Computed values

With HSE06, we obtain for Ti6LiAs2 in P-62m a computed band gap E_g of 0.00 eV.
Calculations on Cd3AlB8 in P6/mmm with GGA-PBEsol (remark: without LO-TO splitting) yield a maximum zone-center phonon frequency (no LO-TO splitting) of 869 cm^-1.
Calculations on MgIr2Ga in P4/mmm with r²SCAN yield an average DOS within approximately ±0.2 eV of the Fermi level of 0.250 states/eV per atom and a Fermi-surface average of v_F of 9.576 10⁵ m/s.
Calculations on AuBGeO4 in I-4 with MACE-MPA-0+D3(BJ) (machine-learned potential) yield a formation energy from the elements of -1.46 eV atom⁻¹.
Calculations on Ge2RuNbO6 in R3 with r2SCAN+rVV10 yield a crystallographic density D_x of 5.244 g/cm³, a mean nearest-neighbour (NN) spacing of 1.922 Å, a cell parameter a of 4.892 Å, a lattice parameter c of 19.95 Å and a Ru-site bond length averaged over the 6 nearest neighbours of 2.035 Å.
Calculations on TiSeHI in Cm with PET-OMAD-S+D3(BJ) (machine-learned potential) yield an atomic volume of 16.8 Å^3/atom.
With r²SCAN, we obtain for rock-salt SrO in Fm-3m (-0.5% uniaxial strain along [110]) (remark: without LO-TO splitting) a maximum zone-center phonon frequency (no LO-TO splitting) of 221 cm^-1. As measured, unstrained SrO (Fm-3m) has a highest zone-centre phonon of 227 cm⁻¹ (infrared dielectric response).
Calculations on SnGeSe3 in P21/c with DD-r2SCANH yield a computed band gap E_g of 1.55 eV.
Calculations on GaAlN2 in R-3m (at 16 GPa) with GGA-PBEsol yield an atomic volume of 8.4 Å^3/atom.
Calculations on BaSrSb in P4/nmm with PET-OMat-S (machine-learned potential) yield an atomic volume of 41.5 Å^3/atom.
With r²SCAN, we obtain for yuanjiangite (AuSn) (+1% uniaxial strain along [11-20], other dimensions held) a mean nearest-neighbour (NN) spacing of 2.843 Å, a shortest Au–neighbor distance in the first coordination shell of 2.798 Å and a longest Au–neighbour distance in the first coordination sphere of 2.890 Å.
With LDA, we obtain for HfPtSi in P6_3mc a formation energy from the elements of -1.07 eV atom⁻¹.
With GGA-PBEsol, we obtain for RbLiCdTe2 in I-4m2 a single-crystal elastic constant C13 of 11.28 GPa, a single-crystal elastic constant C33 of 33.27 GPa, a single-crystal elastic constant C44 of 7.46 GPa, a ν (Hill average) of 0.280, a speed of sound (longitudinal, polycrystalline) of 2.668 km/s and a polycrystalline transverse sound velocity of 1.474 km/s.
With PET-OMAD-S (machine-learned potential), we obtain for CsKSb2SSe3 in P1 a polycrystalline transverse sound velocity of 1.315 km/s and a Debye temperature Θ_D from the average sound velocity of 132.3 K.
Calculations on Mg3ScGaO6 in R3m with r²SCAN yield a crystallographic density D_x of 3.732 g/cm³, a mean nearest-neighbour (NN) spacing of 1.963 Å, a cell parameter a of 3.287 Å, a lattice parameter c of 40.47 Å and a Sc-site bond length averaged over the 6 nearest neighbours of 2.154 Å.
Calculations on VCrB2 in Amm2 (at 10 GPa) with optB86b-vdW yield an average DOS within approximately ±0.2 eV of the Fermi level of 0.543 states/eV per atom and a Fermi-surface average of v_F of 3.537 10⁵ m/s.